With DFT-r2SCAN, we obtain for Lu2Ag2In (space group P4/mbm) an average volume per atom of 22 Å³/atom. Experiment gives AgZnF3 (Pm-3m) a volume of 11.77 Å³/atom (diffraction). With DFT-PBE, we obtain for AgZnF3 (space group Pm-3m) an average volume per atom of 13 Å³/atom. With DFT-PBE, we obtain for Ba2Pb (space group Fm-3m) an average volume per atom of 52 Å³/atom. With r2SCAN+rVV10, we obtain for ordered Cs0.2K0.8Br (space group Immm) an average volume per atom of 38 Å³/atom. With PBE+U, we obtain for cubic TlMnCl3 (space group Pm-3m) an average volume per atom of 27 Å³/atom. Calculations on lithium aluminum disulfide (space group I-42d) with DFT-r2SCAN yield an average volume per atom of 20 Å³/atom. Calculations on KNa2CuO2 (space group I4mm) with DFT-PBE yield an average volume per atom of 18 Å³/atom. Calculations on EuB2O3F2 (space group Pmn21) with DFT-r2SCAN yield an average volume per atom of 11 Å³/atom. With DFT-r2SCAN, we obtain for Re5Os2B4 (space group R-3m) an average volume per atom of 12 Å³/atom. Calculations on CsBiKrF6 (space group F-43m) with DFT-r2SCAN yield an average volume per atom of 28 Å³/atom. Calculations on LiVMoO4 (space group Imma) (no spin) with DFT-r2SCAN yield an average volume per atom of 10 Å³/atom. With r2SCAN+U, we obtain for MoO(OH) (space group R3m) an average volume per atom of 10 Å³/atom. Calculations on PdTeSe (space group P3m1) with r2SCAN+rVV10 yield an average volume per atom of 22 Å³/atom. Experiment gives BaMn2O3 (Immm) a volume of 14.23 Å³/atom (diffraction). Calculations on BaMn2O3 (space group Immm) with DFT-PBE yield an average volume per atom of 14 Å³/atom. Calculations on TiV2Ge2 (space group P4/mbm) with DFT-r2SCAN yield an average volume per atom of 15 Å³/atom. Calculations on TiNiZn (space group P63/mmc) with DFT-PBE yield an average volume per atom of 14 Å³/atom. As measured, KBF4 (Pnma) has a volume of 13.97 Å³/atom (diffraction). Calculations on potassium fluoroborate (space group R3m) with DFT-r2SCAN yield an average volume per atom of 14 Å³/atom. With r2SCAN+rVV10, we obtain for CsSn2I6 (space group Fd-3m) an average volume per atom of 55 Å³/atom. With DFT-PBE, we obtain for Na4H(OH)3 (space group Pm) an average volume per atom of 14 Å³/atom. With r2SCANh, we obtain for CuCr2Se3Cl (space group P41) an average volume per atom of 20 Å³/atom. Experiment gives SnSe (Fm-3m) a volume of 27.27 Å³/atom (diffraction). Calculations on alpha-tin monoselenide with DFT-r2SCAN yield an average volume per atom of 28 Å³/atom. Calculations on Ba2LaTaO6 (space group Fm-3m) with DFT-PBEsol yield an average volume per atom of 16 Å³/atom. With DFT-r2SCAN, we obtain for KBi2FeO6 (space group R3) an average volume per atom of 14 Å³/atom. Experiment gives CuTe2Br (P21/c) a volume of 28.44 Å³/atom (diffraction). Calculations on CuTe2Br (space group P21/c) with r2SCAN+D4 yield an average volume per atom of 29 Å³/atom. With DFT-r2SCAN, we obtain for LaMg3P3 (space group P63/mmc) an average volume per atom of 24 Å³/atom. Calculations on LaBi6Se9Br3 (space group P-6) (no spin) with r2SCAN+rVV10 yield an average volume per atom of 29 Å³/atom. With r2SCAN+rVV10, we obtain for SbCH3Cl2 (space group P21/m) an average volume per atom of 18 Å³/atom. In the lab, ScAlO3 (Pnma) shows a volume of 9.30 Å³/atom (283 K, diffraction). Calculations on scandium aluminate (space group P63/mmc) with DFT-r2SCAN yield an average volume per atom of 10 Å³/atom. Calculations on Cs4IrO4 (space group C2/m) with r2SCAN+rVV10 yield an average volume per atom of 24 Å³/atom. Experimentally, CsCr5S8 (C2/m) has a volume of 18.73 Å³/atom (diffraction). Calculations on CsCr5S8 (space group C2/m) with DFT-r2SCAN yield an average volume per atom of 19 Å³/atom. Calculations on CsIr2P2 (space group I4/mmm) with DFT-r2SCAN yield an average volume per atom of 22 Å³/atom. With r2SCAN+rVV10, we obtain for LiH6AsO6 (space group R3) an average volume per atom of 7 Å³/atom.